When CuIrV₂Sc₂ [#123] is calculated with GGA-PBEsol, the volume per atom is 16 Å3/atom. We ran GGA-PBEsol on InGaAs2 [Cm] (-3% biaxial strain in the (001) plane) and found that its volume per atom is 24 Å3/atom. When ScGe2SbSe5 [P3m1] is calculated with DFT-LDA, the volume per atom is 23 Å3/atom. Measurements on CuRbO (I4/mmm) find a volume of 22.04 Å³/atom (diffraction). We ran GGA-PBEsol on CuRbO [#139] (started as I-4m2) and found that its volume per atom is 21 Å3/atom. We ran GGA-PBEsol on TiNbO4 [Cmmm] and found that its volume per atom is 11 Å3/atom. We ran PW91 on Sr₃LiSbO₆ [#167] and found that its volume per atom is 15 Å3/atom. Measurements on SiO2 (P41212) find a volume of 14.40 Å³/atom (338 K, diffraction). We ran GGA-PBEsol on low cristobalite (silica) and found that its volume per atom is 15 Å3/atom. When HgCd₂BeSe₄ [#25] is calculated with GGA-PBEsol, the volume per atom is 25 Å3/atom.